formula & symmetry & case & method & net spin moment [μ_B/atom] & observed \\
\hline
MnRu2Ga intermetallic & R-3m & +1.5% (10-10) biaxial strain & MS-PBEl & 0.00 & - \\
cobalt boride (Co2B) & I4/mcm & - & DFT-r2SCAN & 0.88 & net moment 0.54 μB/atom (at a low temperature, by magnetometry, on a single crystal) \\